First-principles data

Formula	Space group	Case	experimental value	Method	Remark	Result
hcp cobalt	-	uniaxial strain ε = +2% along [1-100]	unstrained Co (P63/mmc): a = 2.507, c = 4.07 Å (diffraction); unstrained Co (hexagonal, P63/mmc): density 8.8 g/cm³ (293 K)	GGA-PBEsol	-	lattice constant a 2.490 Å; lattice constant c 3.953 Å; density 9.348 g/cm³; mean distance to the nearest neighbour 2.435 Å; shortest distance from Co to its first shell of neighbours 2.435 Å; longest distance from Co to its first shell of neighbours 2.490 Å
Ba1 Si1 Sr1 Zn1	R3m	-	-	LDA	-	volume 31.3 Å³/atom
Ni1 Si2 V2	P4/mbm	-	-	PET-OMat-S (machine-learned potential)	-	shear modulus (Hill average) 93.83 GPa; Young's modulus (Hill average) 238.6 GPa; elastic constant C11 297.8 GPa; elastic constant C12 120.9 GPa; elastic constant C13 140.9 GPa; elastic constant C33 193.6 GPa
Ge3 Se1 Sn2 Te4	Imm2	-	-	HISS	-	computed smallest direct gap 0.589 eV
As2 Br2 S1 Se1	Pm	-	-	SCAN	doubtful: it includes the strain energy of another functional's geometry	energy of mixing from AsSeBr and AsSBr in the P21/m structure 1.917 meV/atom
TiClI3	P63mc	-	-	optB88-vdW	-	volume 40.0 Å³/atom
Ba2 Co1 Ga1	R3m	uniaxial strain ε = -0.5% along [11-20]	-	PET-OMat-S (machine-learned potential)	-	lowest optical phonon at the zone centre (negative if imaginary) 41.95 cm⁻¹
As1 Ca1 Mg2 P1	P3m1	-	-	rSCAN	doubtful: it includes the strain energy of another functional's geometry	formation energy -1.14 eV/atom